Simulation summary

As1 Ga5 P2 Sb2 (R3m) by r²SCANh -> calculated E_g^dir 0.360 eV
wurtzite magnesium selenide, -2.4% (10-10) biaxial strain by evGW0@PBEsol -> calculated E_g^dir 4.263 eV; vs expt.: unstrained MgSe (zinc blende, F-43m): band gap = 4.05 eV (300 K)
Br2 H1 K1 (R-3m), -1.2% strain applied along the [1-100] axis by TPSSh -> calculated E_g^dir 5.599 eV
disodium selenide (Na2Se) (P-3m1) by HSE -> calculated E_g^dir 2.196 eV
Br2 Cu2 Hg1 I2 (P1) by LAK -> calculated E_g^dir 0.839 eV
Al2 Ga1 N3 (I-4m2), -3% strain applied along the [001] axis by PBE0 -> calculated E_g^dir 5.338 eV; vs expt.: Al2 Ga1 N3 (alloy, P63mc): band gap = 4.87 eV (film, optical transmittance and reflectance)
Cd1 Mg4 S5 (I-4m2) by MN15-L -> calculated E_g^dir 3.471 eV
Cd2 Se1 Te3 Zn2 (P-4m2) by GGA-PBEsol -> calculated E_g^dir 0.701 eV